Task: estimate the r2SCAN+rVV10 result for CdZnTe2 (space group I-42d).
Answer: formation energy from the elements -0.52 eV per atom

Q: What does r2SCAN+rVV10 give for CuMo₃Te₃ (space group P6₃/m)?
A: The formation energy from the elements is -0.11 eV per atom.

Q: What does r²SCAN give for ScAlGe (space group Cmcm)?
A: The formation energy from the elements is -0.64 eV per atom.

Experimentally, KIO2F2 (Pca21) has a formation enthalpy of -876.5 kJ/mol, or -1.514 eV/atom (298 K, solution calorimetry).
Task: estimate the r2SCAN+rVV10 result for KIO₂F₂ (space group Pca2₁).
Answer: formation energy from the elements -1.57 eV per atom

Task: estimate the r²SCAN result for ZrP₂ (space group Pnma).
Answer: formation energy from the elements -1.08 eV per atom

Q: What does r²SCAN give for Hf₂MoTc (space group Fm-3m)?
A: The formation energy from the elements is -0.20 eV per atom.

Q: What does r2SCAN+rVV10 give for Mo₂O₆·H₂O (space group Cmc2₁)?
A: The formation energy from the elements is -1.79 eV per atom.

Task: estimate the r²SCAN result for ordered NaZnAs₀.₅P₀.₅ (space group P4mm).
Answer: formation energy from the elements -0.53 eV per atom

Task: estimate the r²SCAN result for ScZr₂MoAg₂ (space group P4/mmm).
Answer: formation energy from the elements -0.14 eV per atom

Q: What does r²SCAN give for CeRh (space group Cmcm)?
A: The formation energy from the elements is -0.80 eV per atom.

Q: What does r2SCAN+rVV10 give for SrTa₂Cl₁₂ (space group I-42d)?
A: The formation energy from the elements is -1.91 eV per atom.

Task: estimate the vdW-DF-cx result for LiSbTeO₆ (space group R3).
Answer: formation energy from the elements -1.36 eV per atom